[SevenNet-l3i5 (machine-learned potential)] tetragonal BaSr2Hf3O9 (space group P4/mmm, tetragonal): bulk modulus = 162 GPa
[SevenNet-l3i5 (machine-learned potential)] rhombohedral HfZr2Ti2N5 (space group R-3m, rhombohedral): bulk modulus = 243 GPa
[PET-MAD-S 1.6 (machine-learned potential)] B1 gallium arsenide: bulk modulus = 82 GPa; vs expt.: GaAs (cubic, F-43m): bulk modulus 75 GPa
[rigid-ion Morse (force field)] fluorite-type tin dioxide: bulk modulus = 233 GPa; vs expt.: SnO2 (rutile, P42/mnm): bulk modulus 212.3 GPa
[r2SCAN meta-GGA] Ag2Se (space group Cmce) (remark: doubtful: it relaxed to a cell whose proportions differ from the given one's by over 8%): bulk modulus = 65 GPa
[DFT (PBEsol)] orthorhombic titanium dioxide (space group Pbcn, orthorhombic), in the GeO2 lattice: bulk modulus = 312 GPa; vs expt.: unstrained TiO2 (Pbcn): bulk modulus 206 GPa (quasi-hydrostatic compression in a laser-heated diamond anvil cell)
[PET-OMat-S (machine-learned potential)] tetragonal Mn2RhGa (space group P4/mmm, tetragonal): bulk modulus = 139 GPa
[DFT (PBE)] orthorhombic barium metasilicate (space group Amm2, orthorhombic): bulk modulus = 82 GPa
[PET-OMat-S (machine-learned potential)] orthorhombic Ru11Rh (space group Amm2, orthorhombic): bulk modulus = 293 GPa
[PET-MAD-S 1.6 (machine-learned potential)] trigonal Ta3WC2 (space group P-3m1, trigonal), ordered P-3m1 structure with 25% unlike-atom pairs: bulk modulus = 265 GPa
[PET-MAD-S 1.6 (machine-learned potential)] tetragonal strontium hydride (space group P4_2/mnm, tetragonal): bulk modulus = 28 GPa; vs expt.: SrH2 (P63/mmc): bulk modulus 42.4 GPa (extrapolated to zero pressure from above about 7 GPa, at room temperature, by x-ray diffraction under compression, on a powder)
[DFT (PBE)] rhombohedral GaAlO3 (space group R32, rhombohedral): bulk modulus = 215 GPa
[DFT (PBEsol)] MnRh2Ti (space group Fm-3m): bulk modulus = 207 GPa
[SevenNet-0 (machine-learned potential)] Al4Ga2PNAs4 (space group C222): bulk modulus = 74 GPa
[SevenNet-l3i5 (machine-learned potential)] orthorhombic NbSnSi4Ge6 (space group C222, orthorhombic): bulk modulus = 66 GPa
[PET-OMat-S (machine-learned potential)] tetragonal Li2MnCoP2 (space group P-4m2, tetragonal): bulk modulus = 72 GPa
[EAM (force field)] cubic TiTaFe2 (space group Fm-3m, cubic): bulk modulus = 167 GPa
[DFT-LDA] Ni (space group Fm-3m): bulk modulus = 261 GPa; vs expt.: bulk modulus 187.6 GPa (0 K)
[PET-MAD-S 1.6 (machine-learned potential)] monoclinic Nb2AlN3 (space group C2/m, monoclinic): bulk modulus = 269 GPa
[PET-OMAD-S (machine-learned potential)] orthorhombic WSbBi (space group Pmn2_1, orthorhombic) (remark: doubtful: it relaxed to a cell whose proportions differ from the given one's by over 8%): bulk modulus = 104 GPa
[revPBE] aluminum: bulk modulus = 77 GPa; vs expt.: bulk modulus 70 GPa (typical value)
[MACE-MPA-0 (machine-learned potential)] monoclinic TiSiN2O (space group Cc, monoclinic): bulk modulus = 77 GPa
[r2SCAN meta-GGA] SnGe (space group P63/mmc): bulk modulus = 57 GPa
[r2SCAN meta-GGA] platinum: bulk modulus = 272 GPa; vs expt.: bulk modulus 278.3 GPa (300 K)